DFT results

| crystal | space group | case | functional | bulk modulus B [GPa] | experiment |
|---|---|---|---|---|---|
| Hf4N4Ta | I4/m, no. 87 | - | PBEsol | 263 | - |
| rock-salt LaS | Fm-3m, no. 225 | with the lattice vectors of ThS | PBEsol | 126 | unstrained LaS (Fm-3m): bulk modulus = 89 GPa (powder, synchrotron X-ray diffraction in a diamond anvil cell) |
| Cu3Ti4 | I4/mmm, no. 139 | - | MACE-MPA-0 (machine-learned potential) | 135 | - |
| In3LiP2Te2 | P-4m2, no. 115 | - | PBEsol | 42 | - |